DFT results

NaAg2AlF6 in Fm-3m, no. 225 (under 4.5 GPa) was studied in TASK, where its computed Eg^dir equals 4.607 eV.

Within PBEsol, Mg2TeSO8 in P-4m2, no. 115 is found to have a formation enthalpy of -1.71 eV per atom.

YPd5Te in P4/mmm was studied in HSEsol, where its computed electronic band gap equals 0.00 eV.

Within PBEsol, InB3P3As in Cm, no. 8 (+0.5% isotropic strain within the (001) plane) is found to have a V/N of 15.2 Å3/atom.

NbIrCuAl5 in P3m1 was studied in r2SCAN, where its formation enthalpy equals -0.43 eV per atom.

Within r2SCAN+D3(BJ), C24H12B2N4S4 in P-1, no. 2 (under 0.5 GPa) is found to have a cell length a of 7.733 angstrom, a unit-cell edge length b of 8.239 angstrom, a lattice parameter c of 9.436 angstrom, a mass per unit volume of 1.565 g/cc, a mean nearest-neighbour distance of 1.232 angstrom and a d_min(C–first shell) of 1.080 angstrom. Experimentally, C24H12B2N4S4 (P-1) has a = 7.862, b = 8.386, c = 9.745 Å (173 K, X-ray diffraction, on the paper's own axes).

La3Pd2O7 in I4/mmm, no. 139 was studied in HSE06, where its density of electronic states g(E) within roughly 0.4 eV on either side of the Fermi level equals 0.104 states/eV per atom.

Within PBEsol, Sc4CoAg3 in P4/mmm, no. 123 (uniaxial ε_[001] = +3.6%, ε⊥ = 0) is found to have a density of electronic states g(E) within roughly 0.2 eV on either side of the Fermi level of 0.889 states/eV per atom, a degree of spin polarisation around EF of -1.67 %, a largest atomic spin magnetic moment of 0.696 Bohr magnetons, a MAE (positive for easy axis) of -0.003 meV atom⁻¹, a Ku of -0.024 MJ/m³ and an orbital magnetic moment of the most magnetic element of 0.042 Bohr magnetons.

TaNbC2 in P2/m, no. 10 (atomic ordering with P2/m symmetry) was studied in PET-MAD-S 1.6 (machine-learned potential), where its bulk modulus B equals 233 GPa.

ScZrCoZn in P4mm, no. 99 was studied in PBEsol, where its formation enthalpy equals -0.33 eV per atom.

Within PBEsol, Nb4MoGe3 in I4/mcm, no. 140 is found to have a density of electronic states g(E) within roughly 0.4 eV on either side of the Fermi level of 0.581 states/eV per atom, a Hill shear modulus of 108.5 GPa, a Hill-averaged Young's modulus of 276.7 GPa, an elastic modulus C11 of 380.6 GPa, an elastic modulus C12 of 141.7 GPa and an elastic modulus C13 of 111.2 GPa.

Within rev-vdW-DF2, TaW3Se8 in P-6m2, no. 187 (+2% uniaxial strain parallel to [11-20]) is found to have a density of electronic states g(E) within roughly 0.4 eV on either side of the Fermi level of 0.221 states/eV per atom, an elastic strain energy of 4.011 meV atom⁻¹ and a uniaxial stress (tension positive) of 3.090 GPa.